Li2W3O10 (space group C2, no. 5)
functional: PBE
net spin moment: 0.00 μ_B/atom

YbNi2B2C (ytterbium nickel borocarbide) (space group I4/mmm, no. 139)
functional: r²SCAN
crystal density: 8.50 g/cm^3
energy relative to competing phases: -45 meV/atom
cohesive energy: 5.73 eV per atom
N(EF): 0.45 per eV per atom

RbPbCl3 (rubidium lead trichloride) (space group Pnma, no. 62)
functional: r²SCAN+rVV10
crystal density: 4.40 g/cm^3
energy relative to competing phases: 18 meV/atom
cohesive energy: 3.37 eV per atom

MgVS2 (space group R-3m)
functional: HSE06
calculated VBM–CBM gap: 3.06 eV

CaLuIr3Al (space group P-6m2, no. 187)
functional: r²SCAN
mean atomic volume: 17.4 Å3/atom

Ca3Ag (space group Pnma, no. 62)
functional: PBE
formation energy from the elements: -0.20 eV per atom

CdFe2O4 (cadmium ferrite) (space group R3m, no. 160)
functional: r²SCAN
calculated min. direct gap: 1.45 eV
observed: CdFe2O4 (alloy, Fd-3m): smallest direct gap = 2.1 eV (film, 130 nm, optical absorption)

Ca3Co5O10 (space group Cm, no. 8)
functional: r²SCAN+U
maximum magnetic moment on an individual atom: 0.87 μB
μ_0M_s: 0.06 T
energy advantage of parallel spin alignment over the best alternative arrangement: 2 meV per magnetic atom

ordered BiBr0.5Cl2.5 (space group P21/m, no. 11)
functional: PBE
net spin moment: 0.00 μ_B/atom

Tl2HfCl2F4 (space group I4/mmm, no. 139)
functional: HSE06
calculated VBM–CBM gap: 4.81 eV

Rb3Co2O5 (space group P21/m, no. 11)
functional: r²SCAN+U
mean atomic volume: 18.6 Å3/atom

Nb6RhSn (space group F4132, no. 210)
functional: PBE
mean atomic volume: 18.0 Å3/atom

CoMn2O5(OH) (space group P21), pH: 13
functional: a Pourbaix diagram (r²SCAN+rVV10, with tabulated energies of ions and oxides)
aqueous decomposition free energy ΔG_pbx at 1.23 V and pH 13: 0.01 eV per atom
atomic fraction lost to dissolution or gas evolution at pH 13 and 1.23 V (excluding O and H): 0.0 %
volume ratio of oxygen-containing solid products to the parent phase at pH 13 and 1.23 V: 1.0

Li2Mn2Hg13O3 (space group C2/m)
functional: r²SCAN
crystal density: 11.32 g/cm^3
cohesive energy: 1.87 eV per atom
N(EF): 0.29 per eV per atom

matlockite-type barium fluoroiodide
functional: an optimally tuned hybrid (PBE-based)
optimally tuned αSR: 46.9 %
spread of the Wannier function used for tuning: 3.25 Å²

Na2FeO3 (space group C2/c, no. 15)
functional: r²SCAN+U
maximum magnetic moment on an individual atom: 3.14 μB
μ_0M_s: 0.00 T
energy advantage of parallel spin alignment over the best alternative arrangement: -67.5 meV per magnetic atom